Simulation summary

Within r2SCAN+U+rVV10, W₂Cs₂O₇ in Cmce, orthorhombic is found to have a density of 5.59 g/cm³ and an energy above competing phases of 65 meV/atom.
The (100) surface plane of BeNi in Pm3̄m, cubic (no spin) was studied in DFT (r2SCAN), where its surface energy equals 2.8 J/m².
Within r2SCAN+rVV10, AlAsO₃ in P6₃22, hexagonal is found to have a volume of 12 Å³ per atom.
W₂Bi₄TeO₁₅ in C2/c, monoclinic was studied in r2SCAN+U, where its bulk modulus equals 86 GPa.
Within DFT (PBEsol), K2SO4 in Pnma is found to have a density of 2.69 g/cm³ and an energy above competing phases of -177 meV/atom. Experimentally, it has a density of 2660 kg/m³ (323 to 373 K).
Lu₃Ba₄NaH₆O₆ in P2₁/c, monoclinic was studied in DFT (r2SCAN), where its magnetic moment equals 0.0 μB per atom.
BiS2 in C2/m was studied in r2SCAN+rVV10, where its exfoliation energy equals 40.1 meV/Å² and its exfoliation energy without the dispersion term equals 23.1 meV/Å².
Sr₁₀O₂₆P₆ in P3̄, trigonal was studied in derived from HSE06, and from the study of self-trapping (r2SCAN, with the carrier's self-interaction removed), where its theoretical band gap less the depth of the self-trapped hole's level equals 1.52 eV.
Within r2SCAN+rVV10, SnPt₂O₆ in P3̄1m, trigonal is found to have a bulk modulus of 85 GPa.
Within hybrid DFT (HSE06), Ag₂BaGeS₄ in I4̄2m, tetragonal is found to have a theoretical least direct gap of 2.23 eV, a theoretical band gap with spin-orbit coupling of 1.70 eV, a density of 4.81 g/cm³ and an energy above competing phases of -44 meV/atom. In experiments on it, the band gap is 2.02 eV (powder, UV-Vis-NIR diffuse reflectance) and the density is 4.93 g/cm³ (tetragonal, calculated from X-ray cell).
Sc17Mo3TcO35F in P1 was studied in hybrid DFT (HSE06), where its theoretical band gap equals 1.7 eV.
Within r2SCAN+rVV10, a neutral S vacancy in Ba2TeS in R-3m is found to have a change of the net moment by a vacancy of 0.93 μB.
Within DFT (r2SCAN), the (112) surface plane of Ga₂BiLaO₆ in Cmc2₁, orthorhombic is found to have a surface energy of 1.2 J/m².
K₂N₂O₅ in Pmc2₁, orthorhombic was studied in DFT (r2SCAN), where its volume equals 17 Å³ per atom.
Within hybrid DFT (HSE06), Ga₂SrTe₄ in I422, tetragonal is found to have a theoretical least direct gap of 1.32 eV. In the lab, Ga2SrTe4 (I4/mcm) shows a band gap of 0.93 eV (powder, 295 K, diffuse reflectance).
Within DFT (r2SCAN), TiPdBi₄PbBaSi₁₂O₃₆ in P312, trigonal is found to have a formation energy of -2.6 eV per atom.
W7Mo4Tc2Pb in P4/nmm was studied in r2SCAN+rVV10, where its density equals 15.01 g/cm³, its energy above competing phases equals 46 meV/atom, its cohesive energy equals 7.04 eV/atom and its states at Fermi level equals 0.50 per eV per atom.
A neutral missing N atom (VN) in ScAc₂N₃ in C2/c, monoclinic (N-rich) was studied in DFT (r2SCAN), where its formation energy equals 3.6 eV.
Within DFT (r2SCAN), Sr₂Si₂H₇ in P3̄, trigonal is found to have an electronic permittivity by r2SCAN of 4.27.
Within DFT (r2SCAN), AuKC in Cmcm, orthorhombic is found to have a volume of 25 Å³ per atom.
HfBeN₂ in P3m1, trigonal was studied in DFT (r2SCAN), where its density equals 8.61 g/cm³ and its cohesive energy equals 6.38 eV/atom.
The (10-17) surface of Hf2C in R-3m was studied in DFT (r2SCAN), where its work function equals 3.5 eV.
GeTe₃O₈ in Ia3̄, cubic was studied in hybrid DFT (HSE06), where its theoretical band gap equals 4.7 eV.
Within RPBE, WTa₃Se₈ in Cm, monoclinic (compare: mixture) is found to have a volume in RPBE of 29.76 Å³ per atom, a formation energy in RPBE of -0.701 eV per atom and a largest moment on an atom in RPBE of 0.21 μB.